Calculated properties

According to DFT-r2SCAN, NaK6F8 (space group P-31m, No. 162) has an atomic volume of 18 Å³ per atom.
According to r²SCAN+rVV10, oxammite ((NH4)2C2O4·H2O) has a nearest-neighbour bond length d(H–O) of 0.99 angstrom, a nearest-neighbour bond length d(H–N) of 1.04 angstrom and a nearest-neighbour bond length d(C–O) of 1.26 angstrom.
At the r²SCAN+rVV10 shifted to the HSE06 gap level, NpIn2I4Br2 (space group C2/m, No. 12) shows a refractive index at 39° from [001] at a wavelength of 589 nm of 2.49, a refractive index at 589 nm for light polarized along b of 2.50 and a refractive index for 589 nm light polarised at an angle of 50° to the a-axis of 2.73.
At the DFT-r2SCAN level, IrMn3Ta2 (space group R-3m, No. 166) shows a shear modulus of elasticity of 118 GPa, a modulus of elasticity in tension of 289 GPa, a Poisson's coefficient ν of 0.23, a calculated density of 13.5 g/cm^3, a bulk modulus of 176 GPa and a universal anisotropy factor AU of 0.17.
At the DFT-r2SCAN level, Li4BaAg2 (space group P42/mnm) shows a magnitude of CQ(Ba) of 14.8 MHz, a Ba NQR frequency ν_NQR (highest line) of 8.14 MHz, a Vzz(Ag) of 7.74 ×10²¹ V/m² and an EFG asymmetry (Ag) of 0.48.
At the DFT-r2SCAN level, AuSc4C2As (space group P-6m2, No. 187) shows a plasma energy ħω_p of 3.47 eV, a root-mean-square Fermi velocity of 3.38 ×10⁵ m/s, a ρ·λ of 19.6 ×10⁻¹⁶ Ω m², a lowest plasma frequency ωp of 0.52 eV, a highest plasma frequency ωp in any direction of 4.24 eV and a ρλ along the most favorable axis of 13.4 ×10⁻¹⁶ Ω m².
At the DFT-r2SCAN level, Mn2NbTi6 (space group C2/m, No. 12) shows a PDOS(EF) of titanium 3d orbitals per eV per atom of Ti of 1.08, a PDOS(EF) of niobium 4d orbitals per eV per atom of Nb of 0.85 and a PDOS(EF) of manganese 3d orbitals per eV per atom of Mn of 0.40.
According to r²SCAN+rVV10, TaInOI4 (space group C2, No. 5) has an E_form of -1.1 eV per atom.
At the r²SCAN+rVV10 level, C32H32Br2N4Pd (space group P-1) shows a conduction-band density-of-states effective mass of 12 m0, a CB effective density of states at room temperature of 1e+21 per cm³, an energy separation between the two lowest conduction bands of 0.50 eV, an effective mass of holes of 40 m0, a density of states effective mass of holes of 10 m0 and an effective density of states for holes at room temperature of 8.1e+20 per cm³.
According to r²SCAN+rVV10, La5As4Br (space group I4/m, No. 87) has a N(EF) of 0.35 per eV per atom.
At the DFT-r2SCAN level, Ni15Fe4Nb (space group P4/mmm, No. 123) shows a magnetization M of 0.0 Bohr magnetons per atom.
According to DFT-r2SCAN, Au2CuZr (space group Pmmn, No. 59) has an E_form of -0.4 eV per atom.
At the DFT-r2SCAN level, HgGa2O4 (space group Fd-3m) shows a Hg 5d PDOS per atom integrated over occupied states of 9.9, a centroid of the occupied Hg 5d PDOS (E_VBM = 0) of -4.54 eV, a Ga 4s PDOS per atom integrated over occupied states of 0.5, a centroid of the occupied Ga 4s PDOS (E_VBM = 0) of -5.62 eV, a Ga 4p PDOS per atom integrated over occupied states of 0.7 and a centroid of the occupied Ga 4p PDOS (E_VBM = 0) of -3.52 eV.
According to r²SCAN+U, C2/c FeSiO3 clinopyroxene has a ratio of bulk modulus to shear modulus of 2.08, a longitudinal speed of sound of 5.88 km s⁻¹, a shear sound velocity of 3.18 km s⁻¹, an average acoustic velocity of 3.55 km s⁻¹, a Debye temperature of 473 K and a lower limit of lattice thermal conductivity of 1.4 W/m·K. As measured, FeSiO3 (Pbca) has a longitudinal speed of sound of 6.524 km/s (295 K, Voigt-Reuss-Hill average of measured elastic constants), a mean speed of sound of 4.026 km/s (measured elastic constants) and a Debye temperature of 540 K (single crystal, from elastic constants, mean sound speed from measured single-crystal elastic constants). As measured, FeSiO3 (pyroxene (ferrosilite), Pbca) has a transverse speed of sound of 3.72 km/s.
At the r²SCAN shifted to the HSE06 gap level, Be2NaAsH2 (space group P21/m, No. 11) shows a RI (long-wavelength limit) of 2.21, an electronic contribution to the dielectric constant of 4.89, an index of refraction n for 589 nm light of 2.33, a long-wavelength birefringence of 0.162, a birefringence Δn at 589 nm of 0.203 and an Abbe value of 15.
According to DFT-HSE06, LaBr2F (space group R3m, No. 160) has a theoretical Eg (direct) of 5.10 eV, a theoretical band gap including spin-orbit coupling of 4.78 eV and a theoretical spin-orbit-corrected direct band-gap energy of 4.98 eV.
According to DFT-r2SCAN, TiBaO3 (space group P63/mmc, No. 194) has an energy above the convex hull of 33 meV atom⁻¹, a cohesive energy (E_coh) of 6.42 eV per atom and a calculated density of 5.70 g/cm^3. Experiment gives TiBaO3 (phase II) a density of 6.02 g/cm³ (calculated density, as from X-ray cell).
According to DFT-HSE06, LiClO2 (space group P42/ncm, No. 138) has a theoretical Eg (direct) of 4.39 eV and a theoretical band gap including spin-orbit coupling of 4.38 eV.
At the DFT-r2SCAN level, Mo5NiIr4 (space group P4/mmm) shows a theoretical band gap including spin-orbit coupling of 0.00 eV.
At the r²SCAN with spin–orbit coupling level, Mg2SrCs3Cl9 (space group P-3m1, No. 164) shows a ΔSO of 0.065 eV, a SOC-induced valence-band spin splitting of 0.00 meV, a linear spin-splitting coefficient for holes of 0.00 eV Å, a spin-orbit-induced spin splitting in the conduction band of 0.00 meV and a SOC-induced spin-splitting parameter α (conduction band) of 0.00 eV Å.
At the GW (G₀W₀@r²SCAN) level, CaSi2B2O8 (space group P-1, No. 2) shows a theoretical bandgap of 9.8 eV.
At the r²SCAN+U level, CuTa2O6 (space group Immm) shows a magnetization M of 0.0 Bohr magnetons per atom.
At the DFT-r2SCAN level, Li3Bi2PuS6 (space group C2/m) shows an energy above the convex hull of 3 meV atom⁻¹, a cohesive energy (E_coh) of 3.72 eV per atom, a calculated density of 5.60 g/cm^3 and a formation energy with SOC of -1.134 eV per atom.
At the DFT-r2SCAN level, Al7Cu16Sc6 (space group Fm-3m, No. 225) shows a magnetic moment on the scandium atom of 0.06 μB.